DFT results

| formula | space group | system | method | remark | ω_max(Γ) [cm⁻¹] | measured |
|---|---|---|---|---|---|---|
| ordered In1.5Al0.5O3 | #8 | - | MACE-MPA-0 (machine-learned potential) | without LO-TO splitting | 671 | - |
| Ba2ZrSnO6 | #225 | - | PBE | without LO-TO splitting | 731 | - |
| aluminium antimonide | #59 | +1.6% biaxial strain in the (100) plane | SevenNet-0 (machine-learned potential) | doubtful; without LO-TO splitting | 132 | unstrained AlSb (F-43m): highest zone-centre phonon 319 cm⁻¹ (infrared reststrahlen reflectivity) |
| 3R-molybdenum(IV) sulfide | - | +1.5% biaxial strain in the (0001) plane, other dimensions held | GFN1-xTB (tight binding) | doubtful: it relaxed to a cell whose proportions differ from the given one's by over 8%; without LO-TO splitting | 393 | unstrained MoS2 (P63/mmc): highest zone-centre phonon 470 cm⁻¹ (300 K, infrared reflectivity) |